Q: What does HISS give for the (110) surface plane of MgRhSb (F-43m) (10.9 Å film)?
A: The calculated band gap is 0.0 eV.

As measured, GeSe2 (P21/c) has a band gap of 2.74 eV (at an unstated temperature).
Q: What does HSE give for GeSe2 (Fdd2)?
A: The calculated band gap is 2.4 eV.